Sn₂Zn₂As₃P (space group C2) by r2SCAN+rVV10 => mean atomic volume 24.3 Å³ per atom
NaLaAl4Si4 (space group P4/mmm) by r²SCAN => mean atomic volume 19.2 Å³ per atom
TlBi3Te2 (space group P-3m1) by r2SCAN+rVV10 => mean atomic volume 34.1 Å³ per atom
ZnLa₃N₂ (space group P6₃/mmc) by r²SCAN => mean atomic volume 22.1 Å³ per atom
GaInHf₄C₂ (space group P6̄m2) by PBEsol => mean atomic volume 16.6 Å³ per atom
Zn₂SiO₄ (space group I4̄2m) by r²SCAN => mean atomic volume 12.3 Å³ per atom; vs measured: Zn2SiO4 (R-3): volume = 12.46 Å³/atom (diffraction)
W₃Mg₃Si₄O₁₀S₆F₂ (space group P1̄) by r2SCAN+rVV10 => mean atomic volume 13.8 Å³ per atom
Na₂SbAsSe₄ (space group P1̄) by r2SCAN+rVV10 => mean atomic volume 26.4 Å³ per atom